First-principles data

HSE06 hybrid DFT run on MoW₃C₄ [Cm, no. 8] finished: volume = 11.1 Å³ per atom
rVV10 run on AlCrO₂Cl₂ [Pmm2, no. 25] finished: volume = 15.6 Å³ per atom
rVV10 run on ScPd2Cu [P4/mmm] finished: volume = 15.7 Å³ per atom
r²SCAN+rVV10 run on Y₄FeRuNi₂ [I4/mmm, no. 139] finished: volume = 18.8 Å³ per atom
DFT-LDA run on LaHg3Al [I4mm], +1% biaxial strain in the (001) plane finished: volume = 23.0 Å³ per atom
DFT-LDA run on TiSiC2 [P-4m2], at 3 GPa finished: volume = 11.2 Å³ per atom
DFT-LDA run on Ta₂WSi₂ [P4/mbm, no. 127] finished: volume = 14.7 Å³ per atom
HISS run on Mg2CdHg2Te5 [R3m] finished: volume = 34.2 Å³ per atom
DFT (PBEsol) run on Be₂Zn₄S₂TeSe₃ [C2, no. 5] finished: volume = 20.2 Å³ per atom
r²SCAN+D3(BJ) run on SiSTe [R-3m], -0.75% biaxial strain in the (0001) plane finished: volume = 22.3 Å³ per atom
DFT (PBEsol) run on Ca4TaNbP6 [C2] finished: volume = 25.0 Å³ per atom
DFT (PBEsol) run on TiMoCu [P4/nmm, no. 129] finished: volume = 14.2 Å³ per atom
optPBE-vdW run on Y₂PdAg [P4/mmm, no. 123], (110) plane strained biaxially by +1% finished: volume = 23.2 Å³ per atom
DFT (PBEsol) run on MgHgSeTe [R3m, no. 160] finished: volume = 30.4 Å³ per atom
rVV10 run on InSbGeTe₄ [R3m, no. 160], (0001) plane strained biaxially by -1% finished: volume = 31.5 Å³ per atom
HSE06 hybrid DFT run on Fe₂Zn₃ [P3̄m1, no. 164] finished: volume = 15.8 Å³ per atom
PET-OMat-S (machine-learned potential) run on D019 MoCo3 [P63/mmc] finished: volume = 11.4 Å³ per atom [measured: volume 11.69 Å³/atom (diffraction)]
MACE-MPA-0 (machine-learned potential) run on V₂Ag₃ [I4/mmm, no. 139] finished: volume = 16.2 Å³ per atom
HSE06 hybrid DFT run on Y2ZrScP2 [Immm], -0.8% biaxial strain in the (001) plane finished: volume = 20.6 Å³ per atom
r2SCAN meta-GGA run on Lu₄N₂O₃ [C2/m, no. 12] finished: volume = 14.5 Å³ per atom
rev-vdW-DF2 run on SrCaI₄ [P2/m, no. 10], (100) plane strained biaxially by +2% finished: volume = 44.0 Å³ per atom
MACE-MPA-0 (machine-learned potential) run on Cd₅S₃Se₂ [Immm, no. 71] finished: volume = 22.0 Å³ per atom
r²SCAN+SOC run on Ta₈Al [I4/mmm, no. 139] finished: volume = 17.8 Å³ per atom
SevenNet-l3i5 (machine-learned potential) run on CrRh2Sn [I4/mmm], +2% uniaxial strain along [110] finished: volume = 15.5 Å³ per atom